DFT results

[PET-OMat-S (machine-learned potential)] tetragonal TiCoCu2 in P4mm: modulus of rigidity (Hill average) = 30.55 GPa, Young's modulus (Voigt–Reuss–Hill average) = 85.75 GPa, elastic constant C11 = 172.1 GPa, elastic constant C12 = 170.9 GPa, elastic constant C13 = 113.3 GPa, elastic constant C33 = 196.0 GPa
[GGA-PBEsol] cubic BeRh in Pm-3m: compression modulus = 229 GPa
[r²SCAN] tetragonal RhCuAl2 in P4/mmm: electron-phonon resistivity at 300 K = 9.7 μΩ·cm
[PET-MAD-S 1.6 (machine-learned potential)] cubic triniobium tin: formation enthalpy = -0.22 eV per atom; vs measured: NbSn0.3333 (alloy, Pm-3n): formation enthalpy = -21.59 kJ/mol (298 K, Knudsen effusion mass spectrometry at high temperature)
[GGA-PBEsol] ZnAgSb in F-43m: volume per atom = 21.3 Å³ per atom
[GW (G0W0@PBE)] w-boron nitride, biaxial ε∥ = -1.2%, (10-10) plane: calculated minimum direct energy gap = 10.29 eV; vs measured: BN (hexagonal (layered), P63/mmc): smallest direct gap = 6.42 eV (film, 300 K, photocurrent excitation spectroscopy)
[GGA-PBEsol] trigonal CaSn2Sb2 in P-3m1 (remark: without LO-TO splitting): top zone-centre optical mode = 123 cm^-1
[GGA-PBEsol] hexagonal tungsten carbide in P-6m2: lattice constant a = 2.901 Å, c lattice constant = 2.831 Å, theoretical density = 15.76 g/cm³, average nearest-neighbor distance = 2.193 Å; vs measured: a = 2.906, c = 2.837 Å (simple hexagonal, 298 K), density = 15.8 g/cm³ (ceramic, sintered)
[PET-OMAD-S (machine-learned potential)] Na2PtH4 in I4/mmm, -1% biaxial strain in the (001) plane: energy relative to the unstrained structure = 0.472 meV atom⁻¹, mean biaxial stress (tension positive) = -0.599 GPa
[PET-OMAD-S (machine-learned potential)] B2 ScZn in Pm-3m (remark: without LO-TO splitting): top zone-centre optical mode = 202 cm^-1
[MACE-MPA-0 (machine-learned potential)] ScInN2 in R-3m: elastic constant C44 = 77.31 GPa, Poisson's ratio (Voigt–Reuss–Hill average) = 0.252, polycrystalline longitudinal sound velocity = 6.650 km/s, polycrystalline shear wave velocity = 3.828 km/s, elastic Debye temperature θD = 550.2 K
[LDA] trigonal Mg3Lu2Sc in P-3m1: volume per atom = 23.0 Å³ per atom
[r²SCAN] Ti2AlC MAX phase in P63/mmc, at 15 GPa: volume per atom = 12.7 Å³ per atom
[r²SCAN] cubic ZnIn2 in Fm-3m: unscreened plasma energy averaged over polarisation directions = 8.526 eV, bulk resistivity × MFP, directional mean = 9.500 10⁻¹⁶ Ω m², Poisson's ratio (Voigt–Reuss–Hill average) = 0.363, polycrystalline longitudinal sound velocity = 3.158 km/s, polycrystalline shear wave velocity = 1.463 km/s, elastic Debye temperature θD = 171.7 K
[LDA] tetragonal TiCu2Al in P4mm: formation enthalpy = -0.20 eV per atom
[GGA-PBEsol] β-HgS in F-43m: polycrystalline longitudinal sound velocity = 3.267 km/s, polycrystalline shear wave velocity = 1.432 km/s, elastic Debye temperature θD = 163.6 K; vs measured: HgS (cinnabar, P3121): longitudinal speed of sound = 2.4 km/s, transverse speed of sound = 1.27 km/s; HgS (phase not stated): Debye temperature = 152 K (calorimetric, extrapolated to 0 K)
[GGA-PBE] B3 zinc(II) oxide: volume per atom = 12.3 Å³ per atom; vs measured: ZnO (P63mc): volume = 11.90 Å³/atom (293 K, diffraction)
[GGA-PBEsol] cubic ordered In0.75Ga0.25Sb in P-43m: max. Γ phonon freq. (computed cell) = 193.1 cm^-1, GaSb–InSb mixing energy (F-43m endmembers as reference) = 10.10 meV atom⁻¹
[GGA-PBEsol] trigonal YAlN2 in P3m1, at 1.5 GPa: lattice constant a = 3.446 Å, c lattice constant = 5.421 Å, theoretical density = 4.287 g/cm³, average nearest-neighbor distance = 1.971 Å, minimum first-shell distance around N = 1.853 Å, first-shell N bond distance (max.) = 2.047 Å
[PET-OMAD-S (machine-learned potential)] monoclinic ordered MgTe0.5Se0.5 in Cm: polycrystalline shear wave velocity = 1.840 km/s, elastic Debye temperature θD = 199.4 K
[LDA] tetragonal LuNi2Si2 in I4/mmm: near-Fermi-level density of states (DOS, window half-width ≈ 0.2 eV) = 0.605 states/eV per atom
[MACE-MPA-0 (machine-learned potential)] tetragonal TiNbRu2 in P4/mmm (remark: without LO-TO splitting): top zone-centre optical mode = 279 cm^-1
[GGA-PBEsol] rhombohedral dicalcium nitride in R-3m: volume per atom = 23.2 Å³ per atom; vs measured: volume = 24.02 Å³/atom (298 K, diffraction)
[PET-OMat-S (machine-learned potential)] cubic BaF2 in Fm-3m: average lattice thermal conductivity at 300 K = 5.122 W/mK, κl,avg (300 K, no isotope scattering) = 5.131 W/mK; vs measured: thermal conductivity = 11.7 W/(m K)